Simulation summary

Compound	Space group	Case	experimental value	Functional	Remark	Cell volume per atom [Å³ per atom]
Zr4AgCu	C2/m, monoclinic	biaxially strained by +1.5% in the (010) plane	-	r2SCAN	-	20.7
perovskite KNiF3	Pm-3m	-	-	optB88-vdW	doubtful	12.7
cubic ZrO2	Fm-3m	at 8 GPa	ZrO2 (Fm-3m) at ambient pressure: volume = 11.34 Å³/atom (diffraction)	PBE	-	10.8
InScN2	R3m, rhombohedral	-	-	WC	-	15.0